Simulation summary

GGA-PBE gives AlCo2Cr (Fm-3m) (+1.5% (111) biaxial strain) a theoretical E_gap of 0.00 eV. Experimentally, unstrained AlCo2Cr (L2_1, Fm-3m) has a band gap of 0 eV (metallic, no gap).
GGA-PBE gives MnLi2Cl4 (Cmmm) (remark: doubtful) an effective mass of electrons of 1.90 m_e.
r2SCAN meta-GGA predicts that SnSiO4 (C2) has a theoretical E_gap of 3.85 eV.
TASK gives ZrTiO4 (Cmmm) (at p = 5 GPa) a theoretical minimum direct band gap of 3.224 eV. In experiments on ZrTiO4 (alloy, Pbcn) at ambient pressure, the band gap is 3.65 eV (diffuse reflectance at room temperature).
DFT-LDA predicts that an isolated sheet of SnGeS2 (uniaxial ΔL/L0 = -1.5% along the in-plane direction orthogonal to a shortest lattice vector) has a CBM depth below vacuum of 4.08 eV.
GLLB-SC gives SnTiS4 (P3m1) (at p = 0.5 GPa) an effective mass of electrons of 0.80 m_e.
PET-OMat-S (machine-learned potential) predicts that Fe4CoPt3 (I4/mmm) has a volume per atom of 13.4 Å³ per atom.
r2SCAN+rVV10 gives D022 VAl3 (I4/mmm) a mean density of states in a window of roughly ±0.2 eV centred on EF of 0.213 states/eV per atom and a Fermi velocity averaged over the Fermi surface of 2.038 10⁵ m/s.
GGA-PBEsol gives Pt3Co3Fe2 (P-4m2) (-1.2% strain applied along the [001] axis) a theoretical E_gap of 0.00 eV.
GGA-PBEsol gives rhombohedral Sb (R-3m) (-2% (0001) biaxial strain) a lowest Γ-point phonon frequency excluding acoustic modes (imaginary reported as negative) of 104.1 1/cm.
rev-vdW-DF2 predicts that an isolated sheet of Cd2SeS (remark: doubtful: it includes the strain energy of another functional's geometry) has a formation enthalpy of -0.34 eV/atom.
GGA-PBE gives In2Ag9Au (Cmmm) (+2.4% (001) biaxial strain) (remark: doubtful) an energy relative to the unstrained structure of 2.756 meV atom⁻¹.
GGA-PBEsol predicts that Ti2ScKO6 (Amm2) has a volume per atom of 11.7 Å³ per atom.
DFT-LDA predicts that Pd3Pt2Ge2Si3 (P3m1) (at p = 2.5 GPa) has a mean density of states in a window of roughly ±0.2 eV centred on EF of 0.400 states/eV per atom.
PBE+U gives SrVSiO5 (C2/c) a maximum spin magnetic moment on a single atom of 1.030 Bohr magnetons.
GGA-PBEsol gives SnCuAg2 (P-6m2) a formation enthalpy of 0.15 eV/atom.
r2SCAN meta-GGA predicts that spinel WNa2O4 has a theoretical E_gap of 5.56 eV.
WC predicts that CrAs (P63/mmc) has a magnetic moment of 1.23 μ_B/atom. Experimentally, CrAs (zincblende, F-43m) has a saturation moment per atom of 1.5 μB (film, 300 K, epitaxial on GaAs(001), field in plane, SQUID magnetometry).
GGA-PBEsol gives ZnCdCaO3 (P3m1) (-1.5% (0001) biaxial strain) a perpendicular strain ε⊥ along the (0001) normal of 1.677 %.
GGA-PBEsol gives Nb2O5 (Pbam) (-0.5% strain applied along the [010] axis) a low-frequency dielectric constant of 19.1. In experiments on unstrained Nb2O5 (amorphous), the static permittivity is 41.4 (ac value).
HSE06@PBE gives GeSi3 (P-4m2) (-1% (100) biaxial strain) a theoretical E_gap of 0.86 eV.
PET-OMat-S (machine-learned potential) predicts that Nb4TaZrN6 (P3m1) (remark: without LO-TO splitting) has a highest optical phonon frequency at Γ of 543 1/cm.
vdW-DF-C09 predicts that NiCl2 (R-3m) (using the NiBr2 cell parameters) has a lowest Γ-point phonon frequency excluding acoustic modes (imaginary reported as negative) of 170.9 1/cm.
DFT-LDA predicts that V2ZnCdO7 (C2) has a formation enthalpy of -2.24 eV/atom.